DFT results

Within DFT (PBEsol), RbLiTa2O6 (R32) (P = 10 GPa) is found to have an electron band mass of 0.47 mₑ.

Within rigid-ion Morse (force field), Sr2SnTiO6 (P4/mmm) is found to have a cell volume per atom of 12.8 Å^3/atom.

Within DFT (r2SCAN), α-Ta is found to have a cell volume per atom of 18.1 Å^3/atom. When it is measured, the volume is 18.01 Å³/atom (diffraction).

KHg (P-1) was studied in DFT (PBEsol), where its cell volume per atom equals 35.8 Å^3/atom. Experiment gives KHg (P-1) a volume of 36.73 Å³/atom (diffraction).